We ran r2SCAN on intermetallic Rh₂ZnAl [Fm3̄m, no. 225] and found that its ρ(300 K) is 3.2 μΩ-cm. When intermetallic ZrZnAl₂ [P4/mmm, no. 123] is calculated with PBEsol, the ρ(300 K) is 6.4 μΩ-cm. When LuOs₂Si₂ (lutetium osmium silicide) [I4/mmm, no. 139] is calculated with r2SCAN, the ρ(300 K) is 20.2 μΩ-cm. When Ti₃TcH₄ (titanium technetium hydride) [P4/mmm, no. 123] is calculated with r2SCAN, the ρ(300 K) is 14.7 μΩ-cm. We ran r2SCAN on intermetallic ScNiAl₄ [Cmcm, no. 63] and found that its ρ(300 K) is 17.6 μΩ-cm. As measured, PdTe2 (P-3m1) has a resistivity of 60 μΩ cm (CdI2 type, ceramic, 300 K, electrical resistivity). We ran r2SCAN on CdI2-type palladium ditelluride and found that its ρ(300 K) is 23.3 μΩ-cm. When intermetallic YCoGa₂ [Cmcm, no. 63] is calculated with PBEsol, the ρ(300 K) is 51.4 μΩ-cm. When Sr₂Ga₂I (strontium gallium iodide) [P6₃/mmc, no. 194] is calculated with PBEsol, the ρ(300 K) is 95.2 μΩ-cm.